How well do first-principles methods describe YbNi5 (P6/mmm)?

Volume. Calculations give 13.14 Å³/atom with r2SCAN. Experiment gives 13.44 Å³/atom (diffraction) and 13.37 Å³/atom (diffraction).

Net moment. Calculations give 0.462 μB/atom with r2SCAN. Experiment gives 0.6 μB (saturation moment per atom, CaCu5 type, along c, saturation moment per rare earth ion, Ni non-magnetic).

Lattice constant c. Calculations give 3.883 Å with PBEsol. Measurements give 3.965 Å (CaCu5 type).